- CdTe (No. 136): DFT (LDA) volume 34.7 Å^3/atom [experiment: CdTe (F-43m): volume = 34.01 Å³/atom (diffraction)]
- GdInAl3 (I4mm): HSE03 (remark: not the ground state) volume 21.7 Å^3/atom
- V2Al (No. 63), at 3 GPa: DFT-HSE06 volume 13.5 Å^3/atom
- Mo3CP2 (No. 155): DFT-r2SCAN volume 13.1 Å^3/atom
- LiS (P-1): DFT-PBEsol volume 17.2 Å^3/atom
- Sr2InO3Cl (P4/nmm): DFT-r2SCAN volume 17.4 Å^3/atom
- Sc2ZrIn (P4/mmm), -1% biaxial strain in the (001) plane: r2SCAN+D3(BJ)-ATM volume 22.7 Å^3/atom
- NaAgPtCl6 (No. 149): DFT-HSE06 volume 26.2 Å^3/atom
- CrP2 (No. 187): WC volume 14.1 Å^3/atom
- CaLaIrIn (No. 38): DFT-PBEsol volume 26.0 Å^3/atom
- 2H-BaNiO3, ε_biax = +2% in the (0001) plane: DFT-r2SCAN volume 13.7 Å^3/atom [experiment: unstrained BaNiO3 (P63/mmc): volume = 13.20 Å³/atom (diffraction)]
- PrAuSn (No. 186): DFT-PBEsol volume 24.1 Å^3/atom
- ordered Mg0.5Cd0.5Te (No. 115), ε_biax = +1.2% in the (001) plane: AM05 volume 34.5 Å^3/atom
- Sn4CdSTe4 (No. 160): PET-OMat-S (machine-learned potential) volume 30.3 Å^3/atom
- Na3AsSe4 (I-43m): DFT-PBEsol volume 24.2 Å^3/atom
- Ga4SiO4 (No. 82): SevenNet-l3i5 (machine-learned potential) volume 16.1 Å^3/atom
- double perovskite MgLa2GeO6: PET-OMAD-S (machine-learned potential) volume 11.9 Å^3/atom
- HfAu5 (P-62m): revTPSS volume 17.4 Å^3/atom
- Ti2MoSi (No. 131): DFT-r2SCAN volume 14.9 Å^3/atom
- LiTlI2 (No. 63): SevenNet-l3i5 (machine-learned potential) volume 38.1 Å^3/atom
- AlZr (P-3m1): LAK volume 21.0 Å^3/atom
- 3R-MoSe2: r2SCAN+D3(BJ) volume 20.5 Å^3/atom
- K2MgSiS4 (No. 121): r2SCAN+D3(BJ)-ATM volume 22.9 Å^3/atom
- Ga5N3As2 (No. 160), ε_biax = -2% in the (10-10) plane: DFT-r2SCAN volume 15.1 Å^3/atom